Simulation summary

[HSE06+D3] germanium disulfide (GeS2) (space group P42/nmc): calculated minimum direct energy gap = 2.51 eV, crystal density = 3.53 g/cm3, formation energy with respect to competing phases = 17 meV atom⁻¹; vs observed: GeS2 (phase not stated): density = 2.94 g/cm³ (287 K)
[HSE06] perovskite TmLaO3: crystal density = 8.05 g/cm3, formation energy with respect to competing phases = 14 meV atom⁻¹
[r2SCAN] Sr4Zr3O10 (space group Fmm2), (010) surface: VBM depth below vacuum = 4.7 eV
[Ziman's formula (on r²SCAN's electron-phonon coupling, with PBEsol's spin-orbit correction)] Pt3SrAs (space group P4mm): temperature coefficient of the phonon-limited resistivity at 300 K (r2SCAN, with any spin-orbit correction) = 0.344 % per K
[optB86b-vdW] YB2C2 (space group P4/mbm): crystal density = 4.41 g/cm3, formation energy with respect to competing phases = -32 meV atom⁻¹, N(EF) = 0.18 per eV per atom
[evGW0] ZnGa2GeN4 (space group I-42m): calculated bandgap energy = 3.4 eV; vs observed: ZnGa2GeN4 (alloy, P63mc): band gap = 3.02 eV
[HSE06 with spin-orbit coupling] GaS2 (space group P-1): conduction-band density of states mass md* on the n-type side = 0.74 mₑ, calculated excess of the smallest direct bandgap over the fundamental bandgap = 0.03 eV
[r2SCAN] Ca3AuN (space group Pm-3m): elastic shear modulus = 32 GPa, Young's modulus = 82 GPa
[r2SCAN] VMn2O5 (space group C2/c): volume per atom = 12 Å³/atom
[r²SCAN, from the optical spectrum] Ru7Pa3P4 (space group C2/m): ħω_p (Drude) = 2.24 eV
[Boltzmann equation in the hybrid HSE06] corundum-type Ta2Mg4O9 (space group P-3c1): relative coherence contribution to the lattice thermal conductivity at 300 K (BTE, HSE06) = 7.64 %, HSE06 Boltzmann-transport lattice thermal conductivity anisotropy (highest/lowest direction) at 300 K = 1.16, lowest directional lattice thermal conductivity at 300 K from the Boltzmann transport equation with HSE06 = 6.86 W/(m K), HSE06 mean relative line width of the phonon modes at 300 K from the Peierls-Boltzmann equation = 1.73 %, κl,avg (HSE06, T = 300 K) = 7.22 W/(m K)
[r2SCAN] Zr2Ni2Cu (space group Immm), (101) surface, no spin: work function Φ = 3.4 eV
[r²SCAN+DMFT at 600 K with a fixed double counting] Heusler MnCo2Si (space group Fm-3m), double counting: fixed, bands: r2scan, kelvin: 600: relative change in resistivity for a tenfold reduction in the assumed scattering rate = 31 %, paramagnetic PF (DMFT, 600 K) = 3.7 μW/(cm K²), paramagnetic-state electron thermal conductivity at 600 K from dynamical mean-field theory = 9.3 W/(m K)
[an optimally tuned hybrid with spin-orbit coupling] beta-Sr2SiO4 (space group P21/c): calculated bandgap energy = 7.8 eV
[r2SCAN] GaAg2NaF6 (space group P21/c): clamped-ion dielectric permittivity ε(∞) = 2.53, minimum optical phonon frequency at q = 0 = 47 cm⁻¹, maximum phonon frequency ω_max at Γ (with NAC) = 535 cm⁻¹
[MPB, on r²SCAN with the gap of HSE06] Y4Ba3O9 (space group R32): shortest wavelength with anomalous dispersion in a waveguide = 644 nm
[r²SCAN+rVV10] ordered YTe0.5S0.5 (space group R3m): width of the photon-energy interval showing hyperbolic behaviour = 0.00 eV, CIE 1976 a,b chroma = 28, lightness L* = 71, CIE a* = 5, b* = 27.4, solar absorptance of a flat surface = 53 %
[HSE06] SnIn2ZnO6 (space group R3): 300 K lattice thermal conductivity (LTC) along a from the Peierls–Boltzmann equation using HSE06 = 6.38 W/(m K), lattice thermal conductivity along the b axis at 300 K from the Boltzmann transport equation with HSE06 = 6.38 W/(m K), c-axis κl at T = 300 K obtained by solving the BTE at the HSE06 level = 5.83 W/(m K), mean free path above which phonons carry half of the heat at 300 K (Boltzmann transport, HSE06) = 52.2 nm, isotopically pure mean κL at 300 K (HSE06, BTE) = 6.24 W/(m K), 4ph share of heat-carrying phonon scattering at T = 300 K in HSE06 = 11.1 %
[r2SCAN] AlRb2H2F3 (space group Cmmm): magnetic moment = 0.0 Bohr magnetons per atom
[r2SCAN] Sr3Sc2O6 (space group I4/mmm): formation energy from the elements = -3.4 eV/atom
[r2SCAN] HfZnN2 (space group P3m1): lattice thermal conductivity along the most conductive direction at 300 K (BTE, r2SCAN) = 9.47 W/(m K)
[HSE06] CuAlSiSe4 (space group I-4), temperature: 300: lattice thermal conductivity along the most conductive direction at 300 K from the Boltzmann transport equation with HSE06 = 6.16 W/(m K), isotopically pure mean κL at 300 K (HSE06, BTE) = 5.19 W/(m K), four-phonon scattering rate normalized to the total rate for heat-carrying phonons at 300 K (BTE at the HSE06 level) = 8.8 %, mean free path above which phonons carry half of the heat at 300 K (Boltzmann transport, HSE06) = 119.6 nm, 300 K lattice thermal conductivity (LTC) along a from the Peierls–Boltzmann equation using HSE06 = 4.60 W/(m K), lattice thermal conductivity along the b axis at 300 K from the Boltzmann transport equation with HSE06 = 4.60 W/(m K)
[r2SCAN] Rh5Fe3 (space group Cmmm): crystal density = 10.47 g/cm3, formation energy with respect to competing phases = 62 meV atom⁻¹, cohesive energy = 5.27 eV/atom, N(EF) = 0.65 per eV per atom
[r²SCAN+U] triclinic nickel metavanadate: r2SCAN+U BTE phonon MFP at 50% thermal conductivity accumulation at 300 K = 32.3 nm, Γ_4ph/Γ_total of heat-carrying phonons at 300 K (r2SCAN+U, BTE) = 6.0 %
[r2SCAN] Ti8O13 (space group C2/m): bulk modulus K = 188 GPa
[r2SCAN] LuNaO2 (space group R-3m): a-axis lattice thermal conductivity at 300 K (r2SCAN, phonon BTE) = 13.82 W/(m K), lattice thermal conductivity along the b axis at 300 K (BTE, r2SCAN) = 13.82 W/(m K), lattice thermal conductivity along [001] at 300 K obtained by solving the BTE with r2SCAN force constants = 5.05 W/(m K), κ-weighted median phonon MFP (r2SCAN, BTE, 300 K) = 37.3 nm, direction-averaged phonon thermal conductivity of the isotopically pure crystal at 300 K from the Boltzmann transport equation with r2SCAN = 10.90 W/(m K), r2SCAN BTE 4ph share of heat-carrying phonon scattering at T = 300 K = 8.7 %
[r2SCAN] HgNa2GeO4 (space group I-4): elastic shear modulus = 19 GPa, Young's modulus = 53 GPa
[r²SCAN+rVV10] ordered AlSb0.75P0.25 (space group I-42m): magnetic moment = 0.0 Bohr magnetons per atom
[AMSET, without screening, in r²SCAN with spin-orbit coupling] Cu2ZnGeTe2S2 (space group Pmn21), temperature: 600, carriers: electrons, doping: 19: AMSET electron drift mobility at T = 600 K = 24 cm²/(V s), n-type Seebeck coefficient S (10¹⁹ cm⁻³, 600 K, AMSET) = -438 μV/K, peak n-type thermoelectric power factor S²σ at 600 K from AMSET = 16.6 μW/(cm K²)
[r²SCAN+rVV10] ZnAg2SiS4 (space group Pc), (10-2) slab: surface energy σ = 0.6 J/m^2
[r2SCAN] ScHf (space group P-6m2), (10-11) surface: surface energy σ = 1.6 J/m^2
[HSE06] YCuW2O8 (space group P2/c): calculated minimum direct energy gap = 2.30 eV